| Crystal | Symmetry | Theory | Remark | Formation energy [eV per atom] | experiment |
|---|---|---|---|---|---|
| FeB-type HfSi | Pnma | DFT-LDA | - | -0.90 | formation enthalpy -34 kcal/mol (298 K, listed as formation energy) |
| CsLiPdF6 | P312, no. 149 | HSE06 hybrid DFT | doubtful: it includes the strain energy of another functional's geometry | -2.19 | - |
| CsRb2LiF4 | Imm2, no. 44 | PET-MAD-S 1.6 (machine-learned potential) | - | -2.86 | - |
| VTaAl6 | P4/mmm | vdW-DF-C09 | doubtful: it includes the strain energy of another functional's geometry | -0.28 | - |
| Cs2ScInBr6 | R-3, no. 148 | PET-MAD-S 1.6 (machine-learned potential) | - | -1.92 | - |
| NbGa | Cmmm, no. 65 | DFT-LDA | - | -0.29 | - |
| LuNbS4 | C2/c, no. 15 | GGA-PBEsol | - | -1.32 | - |
| NaF2H | P63/mmc, no. 194 | PET-MAD-S 1.6 (machine-learned potential) | - | -2.40 | NaF2H (R-3m): formation enthalpy -920.5 kJ/mol (298.15 K, evaluated thermochemical table) |